Simulation summary

When Li2BaGeTe4 (I-42m) is calculated with r2SCAN meta-GGA, the formation energy from the elements is -1.0 eV atom⁻¹.
When ZrTaS4 (P2/m, no. 10) is calculated with r2SCAN+rVV10, the density ρ is 5.29 g/cc, the energy above the convex hull of competing phases is 42 meV/atom, the cohesive energy per atom is 5.87 eV atom⁻¹ and the total density of states (TDOS) at EF is 0.36 per eV per atom.
We ran r2SCAN meta-GGA on the (111) surface of Cr2Ir (Fd-3m) (no spin) and found that its WF is 3.8 eV.
We ran r2SCAN+rVV10 on Na2Zn2S3 (P2_1/c, no. 14) and found that its compression modulus is 42 GPa.
When substitutional aluminum on the cadmium site in Cd4TeSe2S (I-42m, no. 121) is calculated with a hydrogen-like model (on r2SCAN+rVV10's band mass) (remark: a hydrogen-like estimate), the EC − ED (HSE06) is 0.02 eV and the deepest defect energy level above the VBM or below the CBM, whichever is closer (DFT-HSE06) is 0.02 eV.
When a (201) slab of sodium silicide (C2/c, no. 15) is calculated with r2SCAN+rVV10, the γ_surf is 0.4 J m-2.
When substitutional arsenic on the iodine site in AcH2I (P-3m1, no. 164) is calculated with r2SCAN+rVV10, against HSE06's band edges, the EC − ED is 2.12 eV, the energy of the defect's acceptor level (E_VBM = 0) is 2.43 eV and the depth ΔE of the deepest defect level from the closer of Ec and Ev is 1.39 eV.
When Er4GeTe3 (Pm-3m, no. 221) is calculated with r2SCAN+rVV10 (remark: 4f moments left out), the magnetization M is 0.0 μB/atom.
We ran PET-MAD on a (100) slab of HfCo3Si2 (C2/m, no. 12) and found that its MLIP molecular adsorption energy of H2O (MLIP-relaxed structures) is -1.04 eV.
We ran r2SCAN meta-GGA on TaRh2Pd (I4/mmm) and found that its calculated band gap is 0.0 eV.
When LaGd3Ta12O36 (Cm, no. 8) is calculated with r2SCAN meta-GGA, the formation energy from the elements is -3.3 eV atom⁻¹.
When a (011) slab of Sc3WO7 (C222_1, no. 20) is calculated with r2SCAN meta-GGA, the ionization energy is 4.0 eV.
When a (321) slab of Mg4Al6O12Te (I-43m, no. 217) is calculated with r2SCAN meta-GGA (remark: may be polar), the γ_surf is 1.6 J m-2.
We ran RPBE on a (110) slab of ordered InAs0.875P0.125 (F-43m, no. 216) (remark: relaxed again to a volume 9% larger than its try's) and found that its DFT (RPBE) adsorption energy for C* is 4.06 eV.
We ran r2SCAN meta-GGA on Pb3CdNb2O9 (Cm, no. 8) and found that its formation energy from the elements is -2.1 eV atom⁻¹.
We ran r2SCAN meta-GGA on Mg2Pt6B (P4/mmm, no. 123) and found that its calculated band gap is 0.0 eV.
When Tl2GeSe3 (P-1, no. 2) is calculated with the study of doping limits (r2SCAN+rVV10, against HSE06's band edges), the p-type pinning level E_pin − E_VBM is -0.09 eV.
When a (103) slab of LaMnCuP2 (I-4m2, no. 119) is calculated with r2SCAN meta-GGA, the γ_surf is 0.8 J m-2.
When In17RuSe27 (P1, no. 1) is calculated with r2SCAN+rVV10, the modulus of rigidity is 13 GPa and the Young's modulus of elasticity is 35 GPa.
When Pb2Bi2Po2S3 (P-3m1, no. 164) is calculated with optB86b-vdW, the density ρ is 8.28 g/cc and the energy above the convex hull of competing phases is 1 meV/atom.
When BaBiBS4 (C2/m, no. 12) is calculated with HSE06 hybrid DFT, the calculated smallest valence-to-conduction band separation at the same k-point is 2.82 eV. When it is measured, the band gap is 2.34 eV (experimental value quoted from Geng et al.).
When an interstitial gallium atom in Gd3Y13O24 (P1, no. 1) is calculated with r2SCAN meta-GGA (remark: with the framework broken), the binding energy of a single interstitial Ga atom is -4.46 eV.
When a (11-20) slab of ordered ZnTe0.25Se0.75 (R3m, no. 160) is calculated with r2SCAN+rVV10, the ionization energy is 5.6 eV.
When Cs2HgCl2F2 (I4/mmm, no. 139) is calculated with HSE06 hybrid DFT, the calculated band gap is 3.7 eV.